Computed values

Co2HfV [P4/mmm] by PBEsol => magnetization M 0.74 μB/atom
GaFeCo2 [P4/mmm, no. 123] by TM => magnetization M 1.24 μB/atom [experiment: GaFeCo2 (Fm-3m): saturation moment per atom 1.26 μB]
MnS2 [R-3m] by LDA => magnetization M 0.71 μB/atom
ZnCoZrSc [P4mm, no. 99], [001]–[100] shear strain: +4.5% by mBEEF => magnetization M 0.19 μB/atom
SmKSe2 [R-3m, no. 166] by PBEsol+U => magnetization M 1.27 μB/atom
Au5Mo [Cmmm, no. 65] by AM05 (remark: not the ground state) => magnetization M 0.34 μB/atom
CuGeF6 [P-1] by LDA => magnetization M 0.12 μB/atom
MnFrBr3 [P63/mmc, no. 194] by PBEsol (remark: not the ground state) => magnetization M 1.00 μB/atom
cubic perovskite FeSrO3 [Pm-3m, no. 221] by SOGGA => magnetization M 0.69 μB/atom [experiment: saturation moment per atom 0.7 μB (in a saturating field, 4 K, pulsed-field magnetization along [111])]
rock-salt CrC, +1.6% (110) biaxial strain, out-of-plane dimension fixed by WC => magnetization M 0.75 μB/atom
Fe2MoSi [I4/mmm, no. 139] by PBEsol => magnetization M 0.44 μB/atom
CuSeO3 [P21/m, no. 11], constrained to the AgSeO3 lattice by HISS => magnetization M 0.20 μB/atom [experiment: unstrained CuSeO3 (Pnma): saturation moment per atom 0.14 μB (powder, magnetometry)]
MnSrGe [P4/nmm, no. 129], uniaxial strain ∥ [001]: +1% by WC => magnetization M 0.72 μB/atom
Heusler Co2MnGe, -4.5% (001) biaxial strain, out-of-plane dimension fixed by r²SCAN+rVV10 => magnetization M 1.25 μB/atom [experiment: unstrained Co2MnGe (Fm-3m): saturation moment per atom 1.232 μB]
MgTi2Cu3 [P4/mmm] by r²SCAN+D3(BJ) => magnetization M 0.28 μB/atom
WReSe3Te [P3m1] by optB86b-vdW => magnetization M 0.02 μB/atom
Co3Ga [Fm-3m] by PBEsol (remark: doubtful) => magnetization M 1.00 μB/atom
Mn2As [P4/nmm, no. 129], +3% strain along the [100] axis, no transverse cell relaxation by r²SCAN => magnetization M 2.53 μB/atom
PtFe2 [Cmmm, no. 65], constrained to the Fe2Co lattice by PBEsol => magnetization M 1.62 μB/atom
CoTaZrSi2 [F222, no. 22] by MGGAC => magnetization M 0.41 μB/atom
Ba2OsBiO6 [R-3], at 3 GPa by HSE06 (remark: not the ground state) => magnetization M 0.30 μB/atom
L21 SnMnCo2 by r²SCAN => magnetization M 1.30 μB/atom [experiment: saturation moment per atom 1.225 μB (polycrystal, 4.2 K, magnetisation at 70 kOe)]
L21 AlCo2V by PBEsol => magnetization M 0.50 μB/atom [experiment: saturation moment per atom 0.46 μB (L2_1)]
NiMn2Cr [Fm-3m, no. 225], biaxial ε∥ = +3.6%, (001) plane by PBEsol+SOC (remark: doubtful) => magnetization M 1.03 μB/atom
CsVS2 [C2/c] by r²SCAN => magnetization M 0.00 μB/atom
PdCeAs [P63/mmc, no. 194] by HSE06 => magnetization M 0.34 μB/atom
CuTbP2 [I-4m2, no. 119] by PBEsol+SOC => magnetization M 1.42 μB/atom
AlCo2Ta [Fm-3m, no. 225], uniaxial strain ∥ [110]: -1.5% by WC => magnetization M 0.48 μB/atom [experiment: unstrained AlCo2Ta (Fm-3m): saturation moment per atom 0.375 μB]
InMn2AgTe4 [I-42m, no. 121], biaxial ε∥ = -0.75%, (001) plane by MS0 => magnetization M 0.00 μB/atom
Ni2CuGa [I-4m2], on the lattice of Ni2CuAl by LDA (VWN) => magnetization M 0.00 μB/atom
Ni3BaO4 [Cmmm, no. 65], constrained to the BaCu3O4 lattice by r²SCAN => magnetization M 0.25 μB/atom
Mo2CrK3O6 [C2/m, no. 12] by HSE06 (remark: not the ground state; doubtful: the cell isn't fully relaxed) => magnetization M 0.08 μB/atom